Computed values

gamma-Sn$_{3}$N$_{4}$ by PET-OMat-S (machine-learned potential) => total-energy difference E − E_P63/m -103.3 meV atom⁻¹
4H-SrMnO3 in P63/mmc by DFT-PBEsol (remark: not the ground state) => mean atomic volume 11.5 A^3/atom; vs measured: volume = 11.64 Å³/atom (diffraction)
Pb2MnWO6 in R-3m by PBE+U => E$_{form}$ -1.91 eV/atom
Zr$_{2}$V$_{3}$Ni in #166 by MACE-MPA-0 (machine-learned potential) => mean atomic volume 16.1 A^3/atom
3C-SiC in F-43m, +3% biaxial strain in the (001) plane by non-SCC DFTB (tight binding) => mean atomic volume 11.0 A^3/atom; vs measured: unstrained SiC (F-43m): volume = 10.35 Å³/atom (diffraction)
W$_{2}$Mo$_{2}$S$_{5}$Se$_{3}$ in #156 by DFT-HSE06 => theoretical minimum vertical band gap 1.291 eV
CdZnCl$_{2}$Br$_{2}$ in #8, (100) biaxial strain, ε = +2% by PET-MAD-S 1.6+D3(BJ) (machine-learned potential) => mean atomic volume 25.6 A^3/atom
AuAg$_{2}$Sb$_{3}$ in #42, same cell size and shape as AuAg$_{2}$In$_{3}$ by DFT-PBE (remark: doubtful) => electronic density of states near the Fermi level (within about 0.2 eV) 0.413 states/eV per atom
Fe3Ni3O8 in Imm2, -0.8% uniaxial strain along [001] by DFT-PBEsol (remark: doubtful) => length of lattice vector a 5.622 Å, length of lattice vector b 5.767 Å, lattice constant c 8.083 Å, theoretical density 5.977 g/cm³, mean nearest-neighbor separation 1.888 Å, smallest first-neighbour distance of oxygen 1.855 Å
Cu$_{3}$In$_{2}$AlO$_{6}$ in #12 by TPSS (remark: doubtful: it includes the strain energy of another functional's geometry) => E$_{form}$ -1.41 eV/atom
TiSiO$_{4}$ in #65 by DFT-HSE06 => theoretical minimum vertical band gap 2.643 eV
In$_{2}$GaAlO$_{6}$ in #146 by DFT-r2SCAN => mean atomic volume 10.8 A^3/atom